{"compound": "In3SbSe2", "space_group": "I4/mmm", "system": "In_Se^×, 30-atom host supercell", "method": "r²SCAN", "avg. 1NN radial relaxation around the defect (+ outward, − inward) [Å]": 0.027, "maximum displacement of a host atom from its unrelaxed position [Å]": 0.145}
{"compound": "NaCl-type KH", "method": "HSE06@PBE", "theoretical electronic band gap [eV]": 4.51}
{"compound": "Zr3Se4Te2", "space_group": "C2/m", "system": "2D slab, 2L", "method": "LDA", "E_vac − EF [eV]": 5.32}
{"compound": "IrGaAl4", "space_group": "I41/amd", "system": "(010) surface, 8.4 Å film", "method": "r²SCAN+rVV10+SOC", "E_vac − EF [eV]": 4.58}
{"compound": "BaIrSnGe", "space_group": "P4/nmm", "method": "HSE06", "remark": "doubtful: it includes the strain energy of another functional's geometry", "heat of formation [eV per atom]": -0.60}
{"compound": "Sc2Ga3AlN6(010)", "space_group": "Cmmm", "system": "film 6.4 angstroms in thickness", "method": "sX-LDA", "theoretical electronic band gap [eV]": 0.74}
{"compound": "Al2NP", "space_group": "P-4m2", "system": "Cu_i^×, 32-atom host supercell", "method": "PBEsol", "DOS within ~0.4 eV of EF [states/eV per atom]": 0.076}
{"compound": "Co2Pd2Ni(11-20)", "space_group": "R3m", "system": "film 3.9 angstroms in thickness", "method": "r²SCAN", "E_vac − EF [eV]": 4.48}
{"compound": "ordered Ge0.75Si0.25", "space_group": "Pm", "system": "V_Si^× (site 4 of 4), 64-atom host supercell", "method": "HSE06", "theoretical width of the largest electronic gap close to EF [eV]": 0.315, "theoretical HOMO-LUMO gap [eV]": 0.000}
{"compound": "Mn5FeGe3", "space_group": "P63/mcm", "method": "r²SCAN", "DOS within ~0.4 eV of EF [states/eV per atom]": 0.560, "spin polarization near EF [%]": -41.22, "maximum local spin moment [Bohr magnetons]": 3.551}
{"compound": "Mg5Pd4Ni", "space_group": "P4/mmm", "system": "(101) surface, 11.8 Å film", "method": "PBEsol", "surface energy σ [J/m2]": 1.67}
{"compound": "MgY3Ag4", "space_group": "P4/mmm", "system": "Sc_Y (site 3 of 3), 1/12 substitution", "method": "r²SCAN", "lattice constant a [Å]": 4.999, "c-axis lattice parameter [Å]": 7.149, "mean distance between the dopant and its 8 nearest neighbours [Å]": 2.989, "volume change per atom [%]": -1.012}
{"compound": "YbTaO4(010)", "space_group": "P2/c", "system": "film 10.7 angstroms in thickness", "method": "SevenNet-0+D3(BJ) (machine-learned potential)", "surface energy σ [J/m2]": 0.77}
{"compound": "Ti2SnS6", "space_group": "P-31m", "method": "rev-vdW-DF2", "DOS within ~0.4 eV of EF [states/eV per atom]": 0.229}
{"compound": "Y3NiIn2Ga3", "space_group": "P-62m", "method": "MACE-MPA-0 (machine-learned potential)", "heat of formation [eV per atom]": -0.53}
{"compound": "ZrSe2", "space_group": "R-3m", "system": "2D slab, 2L", "method": "N12-SX", "theoretical electronic band gap [eV]": 1.12, "experimental value": "ZrSe2 (P-3m1): band gap = 1.1 eV (film, doped, 1 layer, 300 K, ARPES)"}
{"compound": "PbCdSn2SeS3", "space_group": "Cm", "method": "PET-MAD-S 1.6 (machine-learned potential)", "Debye temperature (elastic) [K]": 209.8}
{"compound": "Cr4Fe(100)", "space_group": "C2/m", "system": "film 11.5 angstroms in thickness", "method": "LDA", "magnetic moment per atom [μB/atom]": 0.39}
{"compound": "ZrSnTe4", "space_group": "Imma", "system": "neutral Te vacancy (next to 2 Sn and 1 Zr), 24-atom cell, from the pure elements", "method": "PBEsol", "defect formation enthalpy ΔHf [eV]": 0.71}
{"compound": "orthorhombic perovskite BaTiO3", "system": "Au_Ti, 1/6 substitution", "method": "DD-RSH-CAM", "remark": "doubtful", "theoretical width of the largest electronic gap close to EF [eV]": 2.496, "experimental value": "undoped BaTiO3 (perovskite, P4mm): band gap = 3.22 eV"}
{"compound": "CaAuIn(100)", "space_group": "Pnma", "system": "film 7.3 angstroms in thickness", "method": "r²SCAN", "surface energy σ [J/m2]": 0.91}
{"compound": "Ru5CuAl6", "space_group": "C2/m", "system": "Pb_Al (next to 6 Al, 2 Cu and 6 Ru), 1/12 substitution", "method": "r²SCAN+SOC", "DOS within ~0.4 eV of EF [states/eV per atom]": 0.451}
{"compound": "Ti2C", "space_group": "P-62m", "method": "HSE06", "DOS within ~0.4 eV of EF [states/eV per atom]": 0.407}
{"compound": "Ti3Pt", "space_group": "Pm-3n", "method": "OFR2", "DOS within ~0.4 eV of EF [states/eV per atom]": 1.246}
{"compound": "Mo2W2Cr9", "space_group": "R3m", "method": "HSEsol", "average volume per atom [Å³ per atom]": 12.4}
{"compound": "BaCaZn2Sn2", "space_group": "Imm2", "method": "optB88-vdW", "remark": "doubtful: it includes the strain energy of another functional's geometry", "energy of mixing ΔE_mix (reference states: BaZnSn and CaZnSn, both in space group P63/mmc) [meV atom⁻¹]": 32.80}
{"compound": "Mg2GeO4", "space_group": "Imma", "system": "Bi substituting for Ge, 12.5% Bi", "method": "r²SCAN", "lattice constant a [Å]": 5.957, "lattice constant b [Å]": 5.934, "c-axis lattice parameter [Å]": 8.395, "mean distance between the dopant and its 6 nearest neighbours [Å]": 2.216, "volume change per atom [%]": 2.712}
{"compound": "Ba4PbAt4(001)", "space_group": "C2/m", "system": "film 10.6 angstroms in thickness", "method": "HSE06", "electron affinity [eV]": 2.48}
{"compound": "ZrS3", "space_group": "P21/m", "system": "Pb_Zr, 1/8 substitution", "method": "DD-r²SCANH", "remark": "doubtful", "theoretical width of the largest electronic gap close to EF [eV]": 1.084, "experimental value": "undoped ZrS3 (P21/m): band gap = 1.91 eV"}
{"compound": "YPd2Au8(100)", "space_group": "C2/m", "system": "film 14.4 angstroms in thickness", "method": "PBEsol", "surface energy σ [J/m2]": 1.34}
{"compound": "TiNb2Si6", "space_group": "C222", "system": "As_Si (next to 4 Nb, 9 Si and 1 Ti), 1/24 substitution", "method": "r²SCAN+D3(BJ)-ATM", "DOS within ~0.4 eV of EF [states/eV per atom]": 0.287}
{"compound": "InAl2P2As", "space_group": "P63mc", "system": "(10-10) surface, 3.5 Å film", "method": "PBEsol", "theoretical electronic band gap [eV]": 1.83}